Formula, Symmetry, Case, expt., Method, Remark, Result
Ca₂Zn₂GeSn, P6̄m2, -, -, LDA+U, -, density of states within about 0.2 eV of the Fermi level 0.194 states/eV per atom
Ga₃AlN₂As₂, Pm, using the Ga₃AlN₂P₂ cell parameters, -, r²SCAN, -, mean distance to the nearest neighbour 2.023 Å; mean distance from the As site to its 4 nearest neighbours 2.359 Å
LaPtGa₂, Cmmm, -, -, GGA-PBEsol, -, density of states within about 0.2 eV of the Fermi level 0.562 states/eV per atom
LaCuAl, P-6m2, -, -, rSCAN, -, volume 22.8 Å³/atom
MoNi₅, P6̄2m, -, -, LAK, -, calculated band gap 0.00 eV
tungsten diselenide, P6̄m2, biaxially strained by +3% in the (0001) plane, -, DFT-LDA, -, electron effective mass 0.44 m_e
MgZn₃Hg₂Te₆, C2, -, -, PET-OMat-S (machine-learned potential), without LO-TO splitting, highest zone-center phonon 257 cm-1
Fr2Bi3, Fmmm, -, -, TM, doubtful: it includes the strain energy of another functional's geometry, formation energy -0.29 eV/atom
Al₃BNP₃, Cm, biaxially strained by -2% in the (010) plane, -, HSE, -, onset of strong absorption (10 per μm) 3.136 eV; reflectance at 589 nm 26.34 %; refractive index at 589 nm 3.107; extinction coefficient at 589 nm 0.065; refractive index at 193 nm 2.698; extinction coefficient at 193 nm 2.811
Ga₂Al₄As₃N₃, P3m1, -, -, r²SCAN, -, density of states within about 0.4 eV of the Fermi level 0.070 states/eV per atom
A-type Y2O3, P-3m1, -1% uniaxial strain along [11-20], unstrained Y2O3 (Ia-3): volume 14.89 Å³/atom (diffraction), PET-OMat-S+D3(BJ) (machine-learned potential), -, volume 13.4 Å³/atom
Co₃Sn₂, P4/mmm, using the Co₃Ga₂ cell parameters, -, r²SCAN, -, largest spin moment on one atom 1.675 μB
magnesium boron nitride, P4/mmm, "ε_[001] = +1.5%, uniaxial", -, r²SCAN, -, calculated smallest direct gap 0.979 eV
Ca₂CoI₆, P3̄1m, at p = 1 GPa, -, rev-vdW-DF2, -, largest spin moment on one atom 2.337 μB
Ta, Im-3m, +1.12% shear strain between [001] and [110], -, PET-MAD-S 1.6 (machine-learned potential), -, energy relative to the unstrained cell 0.289 meV/atom; shear stress 0.504 GPa
KCdInCl6, P312, on the lattice of RbCdInCl6, -, GGA-PBEsol, -, bulk modulus 13 GPa